Simulation summary

Formula, Symmetry, experiment, Functional, Remark, Calculated bandgap energy [eV]
PbDyBi3Si3O13, P21, -, r2SCAN, 4f levels left out, 3.59
Mg₂Sn₂As₃P, "C2, no. 5", -, HSE06, -, 1.49
RbNaMgBr₂Cl₂, "Pmc2₁, no. 26", -, DD-r2SCANH with spin-orbit coupling, -, 6.97
Mg₄PtCu, "I422, no. 97", -, r2SCAN, -, 0.00
GaAl₃N₄, "R3m, no. 160", "Al0.75Ga0.25N (alloy, wurtzite, P63mc): band gap 5.25 eV (film, 300 K, deep-UV photoluminescence)", HSE06, -, 3.91
MgSn₄Te₅, "C2/m, no. 12", -, HSE06, -, 0.32
Ni₂Be₃B, "R3̄m, no. 166", -, r2SCAN, -, 0.00
Sm₂GeO₅, "Pnma, no. 62", -, HSE06, 4f levels left out, 5.21
AlC2P, Pmc21, -, DD-r2SCANH, -, 2.70
IrTa₃O₉, "P6₃22, no. 182", -, QSGW, -, 4.37
GaAl₄N₅, "R3m, no. 160", -, HSE06, -, 3.86
La₂Ti₄O₁₁, "P2₁, no. 4", -, HSE06, -, 3.85
CsGaSCl2, Pnma, -, HSE06, -, 4.75
Mg₁₉BeSe₂₀, "P3m1, no. 156", -, HSE06, -, 0.80
Bi₄Ti₃O₁₂, "Pc, no. 7", Bi4Ti3O12 (phase not stated): band gap 2.9 eV, DD-RSH-CAM with spin-orbit coupling, -, 3.99
GeNb2Te4, P-1, -, r2SCAN+rVV10, -, 0.10
Sn₃P₄, "P4̄3m, no. 215", -, DD-RSH-CAM with spin-orbit coupling, -, 1.50
W₃MoSe₈, "P6̄m2, no. 187", -, HSE06, -, 1.44
cubic CdO₂, -, -, HSE06, -, 3.16
palmierite-type Ba3Nb2O8, R-3m, -, HSE06, -, 6.14
Te₂Se, "P2/c, no. 13", -, HSE06, -, 1.23
Hf₃ZrO₈, "P1, no. 1", -, HSE06, -, 5.50
Ge₂Te₃, "P3̄1m, no. 162", -, HSE06, -, 0.00
Li2MgSe2, P42/nmc, -, DD-RSH-CAM with spin-orbit coupling, -, 4.44